DFT results

1. Ga4AlNSb4 [Cm, no. 8]: LDA ΔH_f -0.11 eV atom⁻¹
2. ordered Si0.5Ge0.3Sn0.2 [R3m, no. 160], ε_biax = +0.75% in the (0001) plane: GFN1-xTB (tight binding) E_strain 1.032 meV per atom, mean in-plane normal stress in the tension-positive convention 1.008 GPa
3. NiO, sheet: WC density of states N(E) averaged over approximately E_F ± 0.4 eV 0.896 states/eV per atom, spin polarization near the Fermi level -45.31 %, largest local magnetic moment (spin contribution) 0.885 μ_B
4. face-centered cubic elemental rhodium: WC volume per atom 13.7 Å³/atom [lab value: volume = 13.75 Å³/atom (diffraction)]